Compound	Symmetry	System	measured	Functional	Remark	Result
TiTaAgAl	Pmmm, #47	-	-	HSE06	-	cell volume per atom 16.6 Å³ per atom
Y2Si2O7	P21/m	-	-	r2SCAN+D3(BJ)-ATM	-	low-frequency dielectric constant 9.2
AlIn₃NP₃	Cm, #8	-	-	PBE0	-	calculated minimum direct band gap 1.106 eV
SrZrO₃	C2/m, #12	-	-	DD-r2SCANH	-	calculated E_g 6.49 eV
ScNaS₂	R-3m, #166	at the lattice parameters of ScCuS₂	-	PBEsol	without LO-TO splitting	highest phonon wavenumber at q = 0 (without LO–TO splitting) 560 cm^-1
Mg2RuH6	Fm-3m	-	-	r2SCAN	-	lowest zone-centre optic mode frequency (negative when imaginary) -214.3 cm^-1; mean clamped-ion dielectric constant 4.814; long-wavelength index of refraction (isotropic average) 2.194; birefringence (n_e − n_o) 0.000
rock-salt TaC	Fm-3m	+1.6% biaxial strain in the (110) plane	-	HSE03+SOC	-	calculated E_g 0.00 eV
Au₆Sb₃Te₂Se	Cm, #8	-	-	N12	doubtful: it includes the strain energy of another functional's geometry	ΔH_f 0.04 eV per atom
Sc₄FeRu₃	Im-3m, #229	-	-	PBEsol	-	magnetization M 0.22 Bohr magnetons per atom
IrB	P-6m2, #187	-	-	r2SCAN	-	cell volume per atom 10.8 Å³ per atom
InGa4Sb2P3	Cm	-	-	HSE06	-	cell volume per atom 24.5 Å³ per atom
K₄GaI₅	I4, #79	-	-	r2SCAN	-	cell volume per atom 43.2 Å³ per atom
MgZn₅S₅Se	P3m1, #156	-	-	PBEsol	-	directional harmonic mean hole mass ⟨1/m_h*⟩⁻¹ 0.419 m₀; Hill shear modulus 29.21 GPa; E_Hill 77.17 GPa; elastic modulus C11 114.8 GPa; elastic modulus C12 55.62 GPa
CrB-type VB	Cmcm, #63	-	formation enthalpy = -33.1 kcal/mol (298 K)	HSE06	doubtful: it includes the strain energy of another functional's geometry	ΔH_f -1.00 eV per atom
In4BP5	I-4m2	on the lattice of Ga4BP5	-	r2SCAN+rVV10	-	calculated E_g 0.00 eV
MgYCuZn	F-43m, #216	-	-	PBEsol	-	elastic modulus C44 43.16 GPa; Poisson's ratio (Hill) 0.291; isotropic aggregate V_P 4.663 km/s; polycrystalline shear wave velocity 2.531 km/s; Debye temperature from elastic constants 319.0 K
BaCoSiO6	P312	-	-	PBEsol+DMFT	not the ground state	largest long-lived d-shell local moment in the paramagnetic state 2.657 μ_B; largest instantaneous d-shell magnetic moment 2.957 μ_B
Mn₂N	P6₃/mmc, #194	(0001) in-plane biaxial strain of +3.6%	-	TPSS	-	DOS near E_F (about ±0.2 eV) 0.817 states/eV per atom; energy difference ΔE with respect to the unstrained lattice 40.27 meV atom⁻¹; average in-plane normal stress (+ tensile, − compressive) 19.89 GPa
ScAlN₂	C2/m, #12	+2% uniaxial deformation along [100], cell otherwise fixed	-	HSE06	-	calculated minimum direct band gap 2.744 eV
CaV₂O₆	C2/m, #12	-4.5% biaxial strain in (001), no Poisson relaxation	-	HSE06+BSE	-	lowest direct exciton binding energy 1.673 eV; lowest bright exciton energy 2.927 eV; n(589 nm) with excitonic effects 2.172
CdZn₃Pb₂O₈	R-3m, #166	-	-	AM05	doubtful: it includes the strain energy of another functional's geometry	ΔH_f -1.07 eV per atom
orthorhombic PtGe	-	(001) in-plane biaxial strain of +3%	unstrained PtGe (Pnma): volume = 16.08 Å³/atom (diffraction)	LDA	-	cell volume per atom 16.2 Å³ per atom
LaAuSi	P6₃mc, #186	-	-	MACE-MPA-0 (machine-learned potential)	doubtful	elastic modulus C44 35.56 GPa; Poisson's ratio (Hill) 0.262; isotropic aggregate V_P 3.699 km/s; polycrystalline shear wave velocity 2.101 km/s; Debye temperature from elastic constants 242.6 K
LaAu₄In₂	I4/mmm, #139	-	-	HSE06	-	DOS near E_F (about ±0.2 eV) 0.253 states/eV per atom
MgBePH	P3m1, #156	-	-	PBEsol	-	lowest zone-centre optic mode frequency (negative when imaginary) 175.6 cm^-1
CaAu₄P₂	R-3m, #166	-	-	PBEsol	-	ΔH_f -0.28 eV per atom
Hg2Al	Cmmm	-	-	r2SCAN	-	ΔH_f 0.23 eV per atom
Rb5NaSOTe	P4mm	-	-	PBEsol	-	bulk modulus 14 GPa
Ca₂La₄Sn₂CN	I4/mmm, #139	-	-	optB86b-vdW	doubtful: it includes the strain energy of another functional's geometry	ΔH_f -0.83 eV per atom
La₃Rh₂In₃	P-62m, #189	-	-	MS2	-	DOS near E_F (about ±0.2 eV) 0.701 states/eV per atom
HfTiBS	P-3m1, #164	-	-	r2SCAN	-	ΔH_f -1.27 eV per atom
AgZn₂Ga	R3m, #160	-	-	optB86b-vdW	doubtful: it includes the strain energy of another functional's geometry	ΔH_f 0.00 eV per atom